According to r2SCAN, LuOF (P21/c) has an avg. NN distance at the Lu site (7 neighbors) of 2.248 Å.
According to r2SCAN, Cd₂AgInS₄ (Cm) has a calculated band-gap energy of 0.6 eV.
At the HSE06 level, Mg₂InSc₃Cu₆ (Immm) shows an electronic density of states near the Fermi level (within about 0.4 eV) of 0.467 states/eV per atom and an enthalpy of mixing ΔH_mix from the Fm3̄m end members MgScCu₂ and InScCu₂ of 3.614 meV/atom.
At the LDA level, CuAu-ordered CuInS₂ shows a V/N of 20 Å3/atom. In the lab, CuInS2 (I-42d) shows a volume of 21.20 Å³/atom (diffraction).
At the HSE06 level, Be₅Zr (P6/mmm) shows an electronic density of states near the Fermi level (within about 0.2 eV) of 0.214 states/eV per atom.
At the WC level, Sr₂RuTlO₆ (Fm3̄m) (remark: not the ground state) shows a maximum local spin moment of 1.491 Bohr magnetons.
According to MACE-MPA-0 (machine-learned potential), LaSe₂ (Immm) (+2.25% (010) biaxial strain) has an E_strained − E_unstrained of 6.019 meV/atom and a mean in-plane stress (negative in compression) of 1.396 GPa.
According to r2SCAN, BaPdO₃ (P6₃mc) (remark: without LO-TO splitting) has an ω_max(Γ) of 605 1/cm.
At the HSE06 level, LaRuAsO (P4/nmm) (remark: doubtful: it includes the strain energy of another functional's geometry) shows an E_f of -2.1 eV per atom.
At the GW (G0W0 from r²SCAN) level, MgZnSn₂As₄ (I4̄) shows a calculated band-gap energy of 1.0 eV.
At the PBEsol level, YGaSe₂ (R3̄m) shows an E_f of -1.2 eV per atom.
According to HSE06, MgNbPt₂ (P4/mmm) (remark: doubtful: it includes the strain energy of another functional's geometry) has an E_f of -0.9 eV per atom.
At the PBEsol level, Ag₂Pd₂Ni (P2/m) shows a V/N of 15 Å3/atom.
According to r2SCAN, Sc₂N (R3̄m) has a minimum optical phonon frequency ω_min at the Γ point (imaginary modes negative) of 214.3 1/cm, a phonon-limited in-plane resistivity ρab at 300 K of 24.71 μΩ·cm, a phonon resistivity ρph parallel to c at T = 300 K of 96.71 μΩ·cm, a dimensionless electron–phonon coupling λel-ph of 0.390 and a mean free path of electrons at 300 K of 4.338 nm.
According to SevenNet-l3i5 (machine-learned potential), Zn₂AlBiO₆ (R3) (remark: without LO-TO splitting) has an ω_max(Γ) of 607 1/cm.
At the MACE-MPA-0 (machine-learned potential) level, Pb3Sn2ZnTe6 (C2/m) shows an E_f of -0.3 eV per atom.